Q: What does DFT-PBE give for the AlBN2(11-20) surface in P3m1, #156 (7.1 Å thin film)?
A: The calculated lowest direct band-gap energy E_dir is 2.506 eV.

Task: estimate the r2SCAN+D3(BJ) result for the In6SbAs2P3(10-10) surface in P31m, #157 (19.5 Å thin film).
Answer: calculated lowest direct band-gap energy E_dir 0.897 eV

Task: estimate the DFT-r2SCAN result for Sn2S3Se in Cm, #8.
Answer: calculated lowest direct band-gap energy E_dir 1.468 eV

Q: What does GLLB-SC give for the (11-20) surface plane of Cd2ZnS3 (cadmium zinc sulfide) in P3m1, #156 (6.1 Å thin film)?
A: The calculated lowest direct band-gap energy E_dir is 3.501 eV.

Q: What does DFT-PBEsol give for an atomically thin sheet of 3R-moly disulfide in R3m, #160 (4L)?
A: The calculated lowest direct band-gap energy E_dir is 1.491 eV.

Q: What does DFT-PBEsol give for the (100) surface plane of matlockite (PbFCl) in P4/nmm, #129 (8.1 Å thin film)?
A: The calculated lowest direct band-gap energy E_dir is 3.813 eV.
In the lab, bulk PbFCl (P4/nmm) shows a band gap of 5.2 eV (single crystal, reflection spectroscopy).

Q: What does RPBE give for the rocksalt yttrium(III) nitride(001) surface (7.3 Å thin film)?
A: The calculated lowest direct band-gap energy E_dir is 0.351 eV.
In experiments on bulk YN (Fm-3m), the smallest direct gap is 1.45 eV (powder, optical absorption edge).

Task: estimate the HSE06@PBE result for the (100) surface of HgZn2Se3 in Imm2 (8.2 Å film).
Answer: calculated lowest direct band-gap energy E_dir 2.216 eV

Q: What does PBE0@PBE give for the Cd2ZnSTe2(010) surface in Cm, #8 (8.8 Å thin film)?
A: The calculated lowest direct band-gap energy E_dir is 3.052 eV.

Q: What does DFT-HSE06 give for the (11-20) surface of PbSnTe2 in R-3m (4.6 Å film)?
A: The calculated lowest direct band-gap energy E_dir is 1.468 eV.

Q: What does HSE06@PBE give for the SnSiO4(010) surface in Cmmm, #65 (12.9 Å thin film)?
A: The calculated lowest direct band-gap energy E_dir is 3.353 eV.

Q: What does revTPSS give for the fluorite cadmium difluoride(111) surface (15.6 Å thin film)?
A: The calculated lowest direct band-gap energy E_dir is 3.597 eV.
In experiments on bulk CdF2 (Fm-3m), the smallest direct gap is 8.4 eV.

Q: What does HSE06@PBE give for rhombohedral GeSe in R3m?
A: The calculated lowest direct band-gap energy E_dir is 0.398 eV.
Experimentally, GeSe (orthorhombic layered, Pnma) has a smallest direct gap of 1.21 eV (300 K, photoreflectance).

Task: estimate the DFT-PBE result for the (11-20) surface plane of InAlN2 (indium aluminum nitride) in P3m1, #156 (9.9 Å thin film).
Answer: calculated lowest direct band-gap energy E_dir 1.053 eV
When Al0.5In0.5N (alloy, wurtzite, P63mc) is measured, the optical gap is 2.56 eV (film, sputtered on sapphire, degenerate n-type 10^20-10^21 cm-3, Burstein-Moss shifted).

Q: What does RPBE+D3 give for a (100) film of CsCNS (about 8 Å thick, with Te for the outermost S)?
A: The calculated lowest direct band-gap energy E_dir is 3.525 eV.

Q: What does DFT-PBE give for the (11-20) surface plane of In4GaP5 (indium gallium phosphide) in R3m, #160 (8.3 Å thin film)?
A: The calculated lowest direct band-gap energy E_dir is 1.305 eV.
Experiment gives bulk Ga0.2In0.8P (alloy, F-43m) a band gap of 1.54 eV (single crystal, 300 K, direct, absorption).

Task: estimate the PBE+D4 result for zinc-blende GaP in F-43m.
Answer: calculated lowest direct band-gap energy E_dir 1.838 eV
As measured, it has a smallest direct gap of 2.9 eV (0 K).

Q: What does HSE06@PBE give for the (100) surface of stishovite (SiO2) in P42/mnm (8.5 Å film)?
A: The calculated lowest direct band-gap energy E_dir is 6.539 eV.
Experiment gives bulk SiO2 (P42/mnm) an optical gap of 8.75 eV (single crystal, 290 K, optical absorption threshold).

Q: What does HSE06@PBE give for the (11-20) surface plane of In2GaAlP4 (indium gallium aluminum phosphide) in P3m1, #156 (4.0 Å thin film)?
A: The calculated lowest direct band-gap energy E_dir is 2.822 eV.

Q: What does DFT-r2SCAN give for the (010) surface of TaNbP2 in Pc (14.1 Å film) (remark: doubtful: the gap is so narrow that the bands may be crossed or inverted)?
A: The calculated lowest direct band-gap energy E_dir is 0.172 eV.

Q: What does GLLB-SC give for GeHfO4 in Cmmm?
A: The calculated lowest direct band-gap energy E_dir is 3.691 eV.

Task: estimate the DFT-HSE06 result for rocksalt scandium(III) nitride in Fm-3m, #225.
Answer: calculated lowest direct band-gap energy E_dir 2.028 eV
When ScN (Fm-3m) is measured, the smallest direct gap is 2.1 eV (rock-salt).

Task: estimate the HSE06@PBE result for the (10-10) surface of wurtzite ZnS in P63mc (6.6 Å film).
Answer: calculated lowest direct band-gap energy E_dir 3.548 eV
In experiments on bulk ZnS (2H, P63mc), the band gap is 3.91 eV (2 K, gap at Gamma).

Task: estimate the HSE06@PBE result for cubic strontium difluoride in Fm-3m, #225.
Answer: calculated lowest direct band-gap energy E_dir 9.107 eV